KNaMg2As2 (space group P4mm) | LDA | shear modulus (Hill average) 16.91 GPa | Young's modulus (Hill average) 43.76 GPa | elastic constant C11 79.75 GPa | elastic constant C12 9.20 GPa | elastic constant C13 22.24 GPa
GaAl₄As₄Bi (space group I-4m2) | PBEsol | lowest optical phonon at the zone centre (negative if imaginary) 40.11 cm⁻¹ | mean lattice thermal conductivity at 300 K 14.96 W/(m K) | lattice thermal conductivity across the c axis at 300 K 18.83 W/(m K) | mean lattice thermal conductivity at 300 K with a single isotope of each element 15.03 W/(m K)
Li3N (space group Pm-3m), -1.5% uniaxial strain along [001] | r2SCAN | volume 14.3 Å³/atom; vs lab value: unstrained Li3N (P6/mmm): volume = 11.36 Å³/atom (diffraction)
Sr₂Ag (space group Pnnm) | PBEsol | density of states within about 0.2 eV of the Fermi level 0.683 states/eV per atom | shear modulus (Hill average) 7.38 GPa | Young's modulus (Hill average) 19.61 GPa | Poisson's ratio (Hill average) 0.328 | longitudinal speed of sound in a polycrystal 2.764 km/s | transverse speed of sound in a polycrystal 1.399 km/s